Calculated properties

Within r2SCAN, Y₂Ni₆B (Fm-3m) is found to have an average volume per atom of 13.0 A^3/atom.
Ti₃NiAl₆ (Amm2) was studied in MEAM (force field), where its average volume per atom equals 15.7 A^3/atom.
AuAlS2 (Ibam) was studied in optB88-vdW, where its average volume per atom equals 21.8 A^3/atom.
K2Cd2STeSe (Cm) was studied in PBEsol, where its average volume per atom equals 30.8 A^3/atom.
Mg₃Y₃PtAgAl (P-6) was studied in BEEF-vdW, where its average volume per atom equals 23.2 A^3/atom.
CaBe2Ge2-type TbIr₂Si₂ was studied in r2SCAN, where its average volume per atom equals 16.6 A^3/atom. When TbIr2Si2 (I4/mmm) is measured, the volume is 16.22 Å³/atom (diffraction).
Sn₄SeS₃C₄N₄F₄ (Pm) was studied in rev-vdW-DF2, where its average volume per atom equals 19.7 A^3/atom.
Within SevenNet-l3i5 (machine-learned potential), SrGeS₃ (Pm-3m) is found to have an average volume per atom of 22.7 A^3/atom.
CdSbO2F (P21/m) was studied in r2SCAN+D4, where its average volume per atom equals 15.4 A^3/atom.
Within PET-OMAD-S (machine-learned potential), SrAg₂Te₂ (I4/mmm) is found to have an average volume per atom of 26.6 A^3/atom.
NbSn2S6 (C2/m) was studied in r2SCAN+D3(BJ)-ATM, where its average volume per atom equals 22.5 A^3/atom.
TaPtAl (F-43m) was studied in r2SCAN, where its average volume per atom equals 18.3 A^3/atom.
Within r2SCAN, In8AlGaAs10 (Cm) is found to have an average volume per atom of 27.3 A^3/atom.
Within PET-OMat-S (machine-learned potential), Mg₃Y₃LuCo₂ (Pm) is found to have an average volume per atom of 23.5 A^3/atom.
Within PBEsol, RbCuO2 (Cmcm) is found to have an average volume per atom of 19.2 A^3/atom. Experimentally, RbCuO2 (Cmcm) has a volume of 19.50 Å³/atom (diffraction).
Hg₂GePbP₄ (I-4) was studied in PBE0, where its average volume per atom equals 24.4 A^3/atom.
CaMgLaPt₂ (F222) was studied in r2SCAN, where its average volume per atom equals 23.4 A^3/atom.
TaMoB (Cmcm) was studied in SevenNet-0 (machine-learned potential), where its average volume per atom equals 12.9 A^3/atom.
Within PET-MAD-S 1.6 (machine-learned potential), Ti2Mo2C3 (P-1) is found to have an average volume per atom of 11.5 A^3/atom.
Within MACE-MPA-0 (machine-learned potential), Sc₄PtNi₃ (R-3m) is found to have an average volume per atom of 16.5 A^3/atom.
HfZrTiNi (I4/mmm) was studied in PET-OMat-S (machine-learned potential), where its average volume per atom equals 18.0 A^3/atom.
Within PBEsol, TiTa₂Ge₃Si₃ (C2) is found to have an average volume per atom of 14.9 A^3/atom.
Hf₄TaSb₄ (I4/m) was studied in PBEsol, where its average volume per atom equals 23.2 A^3/atom.
Sc8BiSb3S4 (Fmm2) was studied in vdW-DF3-opt2, where its average volume per atom equals 21.6 A^3/atom.